Calculated properties

Q: What does r²SCAN give for MgSeO3 in Pnma?
A: The computed smallest direct gap is 4.917 eV.

Q: What does sX-LDA give for the (010) surface of MgHgS2 in Cm (10.3 Å film)?
A: The computed smallest direct gap is 2.320 eV.

Task: estimate the HSE result for a (010)-oriented orthorhombic Ca1 F4 H2 surface in Fddd, no. 70 (12.6 Å film).
Answer: computed smallest direct gap 9.207 eV

Task: estimate the HSEsol result for orthorhombic Ba2 Se1 Te1 in Pmmn, no. 59.
Answer: computed smallest direct gap 2.345 eV

Q: What does HSEsol+SOC give for monoclinic N2 S1 Te2 Y4 in C2/m, no. 12?
A: The computed smallest direct gap is 1.629 eV and the hole mass (harmonic mean over directions) is 0.362 m_e.

Task: estimate the HISS result for a thin (11-20)-oriented layer of Pb1 Sn1 Te2 (about 9 Å thick ({110} on the underlying cubic axes)).
Answer: computed smallest direct gap 1.136 eV

Task: estimate the r²SCAN result for a (11-20)-oriented rhombohedral As1 Ca2 I1 surface in R-3m, no. 166 (6.5 Å film).
Answer: computed smallest direct gap 1.189 eV

Task: estimate the HSE06@PBE result for the (11-20) surface of KO3Br in R3m (8.9 Å film).
Answer: computed smallest direct gap 5.731 eV

Task: estimate the DFT-LDA result for MgPb3S4 in R-3m.
Answer: computed smallest direct gap 0.660 eV

Q: What does HSE give for monoclinic Mg1 O4 Zn3 in P21/m, no. 11?
A: The computed smallest direct gap is 3.454 eV.
When Mg0.25Zn0.75O (alloy, wurtzite, P63mc) is measured, the band gap is 3.8 eV (film, 300 K, optical absorption).

Q: What does HSE give for a (010)-oriented triclinic Br3 Cs1 In1 surface in P-1, no. 2 (15.0 Å film)?
A: The computed smallest direct gap is 3.763 eV.

Task: estimate the optB88-vdW result for the (010) surface of Al2B2N3As in Cm (6.6 Å film).
Answer: computed smallest direct gap 1.039 eV